Task: estimate the DD-RSH-CAM result for GaAl3N4 in P-43m.
Answer: calculated band gap 5.40 eV
Experiment gives Al0.75Ga0.25N (alloy, wurtzite, P63mc) a band gap of 5.25 eV (film, 300 K, deep-UV photoluminescence).

Task: estimate the LDA+SOC result for NiCo2GeSi2 in P4mm.
Answer: calculated band gap 0.00 eV

Task: estimate the HISS+SOC result for Mg2AlSn in I4/mmm.
Answer: calculated band gap 0.00 eV

Q: What does RS-DDH give for KNaMg2P2 in P4mm?
A: The calculated band gap is 2.46 eV.

Task: estimate the r2SCANh result for CuAlSe2 in P42/m (+0.75% biaxial strain in the (001) plane).
Answer: calculated band gap 3.55 eV
In experiments on unstrained CuAlSe2 (I-42d), the band gap is 2.67 eV (direct).

Q: What does WC give for WMo3Ru4 in P-6m2?
A: The calculated band gap is 0.00 eV.

Task: estimate the DFT-PBEsol result for InGa2Al2Sb5 in I-4m2.
Answer: calculated band gap 0.27 eV

Task: estimate the optB86b-vdW result for Au3Sn6BiSb2 in C2/m (-0.75% uniaxial strain along [001]).
Answer: calculated band gap 0.00 eV

Q: What does DFT-r2SCAN give for CsKBrI in R3m (+2% uniaxial strain along [0001], other dimensions held)?
A: The calculated band gap is 4.32 eV.

Task: estimate the r2SCAN-L result for YGe2 in P6/mmm (on the lattice of YSi2).
Answer: calculated band gap 0.00 eV
As measured, unstrained YGe2 (Cc (tetragonal), I41/amd) has a band gap of 0 eV (a metal, no gap).

Q: What does LDA (VWN) give for Ti4AgAl3 in I4/mmm?
A: The calculated band gap is 0.00 eV.

Q: What does DFT-HSE06 give for CsRb2ScP2O8 in P-3m1?
A: The calculated band gap is 6.19 eV.

Task: estimate the SCAN+rVV10 result for ScYPt2 in Amm2.
Answer: calculated band gap 0.00 eV

Q: What does DFT-HSE06 give for Ga2In2As2PSb in P2?
A: The calculated band gap is 0.40 eV.

Q: What does SCAN0 give for GaSb in P4_2/mnm?
A: The calculated band gap is 1.32 eV.
Experiment gives GaSb (zincblende, F-43m) a band gap of 0.81 eV (4 K).

Q: What does DFT-PBEsol give for Ca4TiN4 in P-1?
A: The calculated band gap is 1.56 eV.

Q: What does HSE06+D3(BJ) give for As2SSe2 in R-3m (+3% biaxial strain in the (0001) plane)?
A: The calculated band gap is 0.44 eV.
Experimentally, unstrained As2SSe2 (amorphous) has an optical gap of 1.62 eV (298 K, glass; edge at 15% transmission, 0.178 cm thick (absorption about 8 cm-1), optical transmission).

Q: What does DFT (LDA) give for ZrMo3Ge2 in I4mm (on the lattice of ZrTi3Ge2)?
A: The calculated band gap is 0.00 eV.

Q: What does OFR2 give for TiCoSi in P-62m (+2.4% uniaxial strain along [11-20], other dimensions held)?
A: The calculated band gap is 0.00 eV.

Task: estimate the DFT (LDA) result for Sc3Co2Ga in P4/mmm (-3.6% uniaxial strain along [001], other dimensions held).
Answer: calculated band gap 0.00 eV

Q: What does DFT-PBEsol give for Cs4Ca2Te3S in Cm (+1.5% shear strain between [001] and [010])?
A: The calculated band gap is 2.23 eV.

Task: estimate the DFT (LDA) result for CuZnGe in F-43m.
Answer: calculated band gap 0.00 eV

Q: What does mTASK give for Cs2KYNb2O8 in P3m1?
A: The calculated band gap is 5.97 eV.

Q: What does DFT-HSE06 give for Rb2SrPb2Se4 in C2/m?
A: The calculated band gap is 1.64 eV.